We ran DFT (PBE) on I on the Te site in NiAs-type ZrTe (1-in-18 replacement) and found that its substitution energy E_sub is 1.2 eV.
We ran DFT (PBE) on ordered Ta0.5Nb0.5P2 [Cm] and found that its lowest q = 0 optical phonon frequency ν_opt (minus sign if imaginary) is 156.8 cm^-1.
We ran WC on Al6WO12 [R-3] and found that its theoretical band-gap energy is 3.1 eV.
We ran DFT-LDA on InGaAl2O6 [R3] and found that its theoretical widest band gap in the vicinity of the Fermi level is 2.899 eV and its theoretical highest occupied to lowest unoccupied eigenvalue gap is 2.899 eV.
We ran DFT-LDA on La substituting for Mg (site 2 of 3) in MgZnO2 [Cm] (1 in 6) and found that its substitution energy E_sub is 0.4 eV.
We ran DFT (PBEsol) on Mo substituting for Ti in Hf2TiC3 [P-3m1] (1 in 4) and found that its mean density of states in a window of roughly ±0.4 eV centred on E_F is 0.236 states/eV per atom.
We ran PBE+D3(BJ) on the (010) surface plane of Al5PAs3Sb [Imm2] (4.1 Å thick) and found that its electron affinity χ is 3.6 eV.
When the (11-20) surface of CoSi2 [P-3m1] (7.0 Å film) is calculated with DFT (PBE), the average nearest-neighbor distance is 2.269 Å, the height difference between the highest and lowest nuclei in the film is 5.481 Å and the closest atom–atom distance is 2.210 Å.
We ran PET-OMAD-S (machine-learned potential) on ordered Si0.5Ge0.5 [P3m1] and found that its V/N is 21 Å³ per atom.
We ran PW91 on a neutral Mg-on-Ta antisite in Mg2TaMoO6 [R3] (40-atom cell) (remark: not the ground state) and found that its total spin magnetic moment of the cell is 9 μB and its maximum local spin moment is 2.266 μB.
When a neutral P-on-As antisite (next to 4 In) in In3Al2PAs4 [Cm] (30-atom cell) is calculated with WC, the theoretical widest band gap in the vicinity of the Fermi level is 0.451 eV and the theoretical highest occupied to lowest unoccupied eigenvalue gap is 0.451 eV.
We ran DFT (PBE) on FeCoPtNi [R3m] and found that its length of lattice vector a is 2.630 Å, its unit-cell parameter c is 25.32 Å, its volumetric mass density is 12.10 g/cc, its average nearest-neighbor distance is 2.529 Å, its average distance from Co to its 12 nearest neighbors is 2.609 Å and its average distance from Pt to its 12 nearest neighbors is 2.665 Å.
We ran DFT (PBE) on a neutral Ba-on-Zr antisite in cubic BaZrO3 [Pm-3m] (35-atom cell) and found that its mean outward displacement of first-shell atoms from the defect site is 0.255 Å and its largest host-atom relaxation distance is 1.519 Å.
We ran PBE+D3(BJ) on 1T-HfS2 [P-3m1] and found that its V/N is 22 Å³ per atom.
When rock-salt NbC [Fm-3m] is calculated with DFT (PBE), the V/N is 11 Å³ per atom. In experiments on it, the volume is 11.16 Å³/atom (diffraction).
When the (100) surface plane of YNi2P2 [I4/mmm] (7.7 Å thick) is calculated with DFT (PBEsol), the electron work function is 4.0 eV.